First-principles data

PET-MAD-S 1.6 (machine-learned potential) gives trigonal Ca1 Mg2 O8 P2 (P3̄) (remark: without LO-TO splitting) a highest phonon wavenumber at q = 0 (without LO–TO splitting) of 1180 cm-1.
rev-vdW-DF2 predicts that cubic Al1 Pd1 Sn1 (F4̄3m) has a bulk modulus of 95 GPa.
r²SCAN gives MgCrF6 (R-3) an average volume per atom of 12.0 Å3/atom. When it is measured, the volume is 12.29 Å³/atom (diffraction).
HISS gives BiFeB2O6 (R-3) (remark: not the ground state) an orientationally averaged effective hole mass (harmonic average) of 1.292 m_e, a VRH shear modulus G of 73.24 GPa, a modulus of elasticity (Hill average) of 192.5 GPa, an elastic stiffness c11 of 340.0 GPa, an elastic stiffness c12 of 137.5 GPa and an elastic stiffness c13 of 119.9 GPa.
PBEsol gives hexagonal C1 Ga1 O1 Sc1 (P6₃mc) a bulk modulus of 177 GPa.
HSE06 predicts that hexagonal trimanganese silicide (P6₃/mmc) (remark: not the ground state; doubtful) has an average volume per atom of 15.2 Å3/atom. When Mn3Si (Fm-3m) is measured, the volume is 11.71 Å³/atom (diffraction).
PBEsol predicts that rhombohedral Al1 In4 P1 Sb4 (R3m) (remark: without LO-TO splitting) has a highest phonon wavenumber at q = 0 (without LO–TO splitting) of 314 cm-1.
r²SCAN gives Zr2Ag2GaAl (P-6m2) a DOS near E_F (about ±0.2 eV) of 0.784 states/eV per atom, a ħω_p (directional average) of 4.398 eV, an in-plane Drude plasma frequency of 3.173 eV, a c-axis Drude plasma frequency of 6.155 eV, a product of resistivity and electron mean free path, averaged over directions of 10.65 10⁻¹⁶ Ω m² and a product of resistivity and electron mean free path in the ab plane of 20.78 10⁻¹⁶ Ω m².
PET-OMAD-S (machine-learned potential) gives InAlTe2 (C2/m) a minimum optical phonon frequency ω_min at the Γ point (imaginary modes negative) of -28.33 cm-1.
PET-OMat-S (machine-learned potential) gives tetragonal Al1 Co2 Ni1 (P4/mmm) an average volume per atom of 11.4 Å3/atom.
AFQMC gives NaICl2 (R-3m) an atomisation energy per atom of 2.256 eV per atom.
B3LYP predicts that trigonal O6 Pb1 Sr1 Te1 (P312) has a computed smallest direct gap of 3.707 eV.
HISS predicts that monoclinic In1 N4 Sc1 Y2 (C2/m) has a computed E_g of 2.52 eV.
PBEsol predicts that rhombohedral In2 La1 O6 Sc1 (R3̄) has an ε(0) of 16.3.
PBEsol predicts that TaNbPt8 (P4/m) has a bulk modulus of 283 GPa.
HSE12 predicts that monoclinic Ag2 Al2 S1 Se3 (C2) (uniaxial [100] strain of +2.4%) has a computed E_g of 2.80 eV.
TM gives FePd2Cu (P4/mmm) a DOS near E_F (about ±0.2 eV) of 0.613 states/eV per atom, a Fermi-surface average of v_F of 4.783 10⁵ m/s, a spin polarization near the Fermi level of -50.02 % and a maximum site-projected spin moment of 3.045 μB.
r²SCAN predicts that Zr2InN (R3m) (remark: without LO-TO splitting) has a highest phonon wavenumber at q = 0 (without LO–TO splitting) of 499 cm-1.
PBEsol gives VSnPtSe6 (Cm) a magnetic moment of 0.14 μB/atom.
PBEsol gives tetragonal V2 W1 (I4/mmm) a minimum optical phonon frequency ω_min at the Γ point (imaginary modes negative) of 210.3 cm-1.
r²SCAN gives Pd3AlGa2O6 (C2/m) an average volume per atom of 11.0 Å3/atom.
r2SCAN+D3(BJ) gives rhombohedral C2 F6 O6 S2 Zn1 (R3̄) an average volume per atom of 12.6 Å3/atom.
vdW-DF3-opt1 gives Hf4MoPd (P4/mmm) a DOS near E_F (about ±0.2 eV) of 1.230 states/eV per atom.
PET-MAD-S 1.6 (machine-learned potential) predicts that CsRb2BiF6 (R3) has an average volume per atom of 23.4 Å3/atom.